Cd3O2Se [P-3m1] by SevenNet-0 (machine-learned potential) -> volume 16.3 Å³ per atom
BN [P-6m2] by PBE+D2 -> calculated band gap 4.26 eV [measured: optical gap 6.04 eV (deep-UV cryogenic micro-photoluminescence of the exciton)]
TiMoS2Se2 [P-6m2] by MACE-MPA-0 (machine-learned potential) (remark: doubtful: it includes the strain energy of another functional's geometry) -> formation energy -0.87 eV per atom
tin silicide SnSi2 [I4/mmm] by DFT-LDA (remark: doubtful: it includes the strain energy of another functional's geometry) -> energy relative to the Imm2 structure 207.4 meV/atom